First-principles data

Within r2SCAN+U, Cu3Co9O16 (#115) is found to have a bulk elastic modulus of 213 GPa.
Within r2SCAN, InIrO (#2) is found to have a V/N of 14.5 Å³/atom.
Mg2BeSi3N6 (#9) was studied in AFQMC on the volume (with the RPA's size correction), where its AFQMC bulk modulus equals 203 GPa, its equilibrium volume V0 from auxiliary-field QMC equals 9.82 Å³/atom and its relative AFQMC correction to the equilibrium volume equals 0.5 %.
C8HS(001) surface (#1) was studied in r2SCAN+rVV10, where its surface formation energy equals 0.14 J/m².
Na2Be2Ni7ScAl12O36 (#143) was studied in r2SCAN, where its V/N equals 9.1 Å³/atom.
Within r2SCAN, Ni2Pd3Au (Pmma) is found to have a bulk elastic modulus of 183 GPa.
Within r2SCAN, YZrIrO6 (#150) is found to have a ΔEf of -2.57 eV per atom.
Within r2SCAN+rVV10, Bi2SiTe5 (#166) is found to have a V/N of 31.5 Å³/atom.
Zn4PF5 (#4) was studied in r2SCAN+rVV10, where its V/N equals 13.1 Å³/atom.
ZrV2O6 (C2/c) was studied in r2SCAN+U (remark: the magnetic order is undecided), where its magnetic moment per atom equals 0.22 μ_B/atom.
InSn2Bi (Pmmn) was studied in r2SCAN+rVV10, where its magnetic moment per atom equals 0.00 μ_B/atom.
Within r2SCAN, KBC2O6 (#5) is found to have a V/N of 12.1 Å³/atom.
tetragonal tungsten bronze K2TbNb5O15 was studied in HSE06, where its V/N equals 13.2 Å³/atom.
Within r2SCAN, ScCr2Co (#74) is found to have a ΔEf of -0.10 eV per atom.
Ni2Pd3 (I4/mmm) was studied in r2SCAN, where its energy of the lowest non-ferromagnetic order relative to the ferromagnetic state equals 11 meV per magnetic atom.
Within r2SCAN, TiSi3 (#63) is found to have a density of 3.56 g/cc, a decomposition energy ΔEd (compound minus competing phases) of 67 meV atom⁻¹, a crystal binding energy relative to isolated atoms of 5.02 eV per atom and a density of states at the Fermi level of 0.23 per eV per atom.
Within r2SCAN+rVV10, Zr2CO2 (#12) is found to have a ΔEf of -2.49 eV per atom.
Within r2SCAN+rVV10, Cs6CdBr6Cl2(210) surface (#225) is found to have a surface formation energy of 0.19 J/m².
Within r2SCAN, Al6WO12(01-1) surface (#2) is found to have an ionization potential of 6.13 eV.
KNaBi4V2O12 (P1) was studied in G0W0 with spin-orbit coupling, where its calculated VBM–CBM gap equals 4.37 eV.
CaTi2O5 (P42/mnm) (no spin) was studied in r2SCAN, where its ΔEf equals -3.31 eV per atom.
In experiments on Al2SiO5 (Pnma), the band gap is 9.1 eV (single crystal, XPS valence edge plus core-level electron energy loss onset). Within HSE06, Al2SiO5 (#55) is found to have a calculated minimum vertical gap between the valence and conduction bands of 6.79 eV.
Within r2SCAN, Na2Cd2OTe2 (#139) is found to have a ΔEf of -0.97 eV per atom.
TaBeB (#194) was studied in r2SCAN, where its V/N equals 9.9 Å³/atom.
TiNb4Te2S6 (P-1) was studied in r2SCAN, where its V/N equals 19.9 Å³/atom.
Ba3Fe2Sc2Nb2As2N6S (#139) was studied in r2SCAN, where its density equals 5.55 g/cc, its crystal binding energy relative to isolated atoms equals 5.34 eV per atom and its density of states at the Fermi level equals 0.075 per eV per atom.
Mo5NiP2 (#81) was studied in r2SCAN+rVV10, where its ΔEf equals -0.38 eV per atom.
Within r2SCAN+U, BaMgVF6 (#66) is found to have a V/N of 14.8 Å³/atom.
Ga2TiO2 (P21212) was studied in r2SCAN (remark: the magnetic order is undecided), where its largest site-resolved magnetic moment equals 0.37 μ_B, its spontaneous magnetization equals 0.05 T, its magnitude of the spin polarisation P at the Fermi energy equals 57 % and its energy of the lowest non-ferromagnetic order relative to the ferromagnetic state equals 2 meV per magnetic atom.
ScTiMn4 (R3m) was studied in r2SCAN, where its modulus of rigidity (G) equals 71 GPa and its E equals 150 GPa.
Within r2SCAN+rVV10, In2GeS5 (#59) is found to have a ΔEf of -0.62 eV per atom.
Measurements on CaFe2O4 (Pnma) find a density of 4.81 g/cm³. Measurements on CaFe2O4 (orthorhombic, Pnma) find a band gap of 1.9 eV. Within HSE06, CaFe2O4 (#4) is found to have a calculated minimum vertical gap between the valence and conduction bands of 4.62 eV, a density of 3.61 g/cc and a decomposition energy ΔEd (compound minus competing phases) of 6 meV atom⁻¹.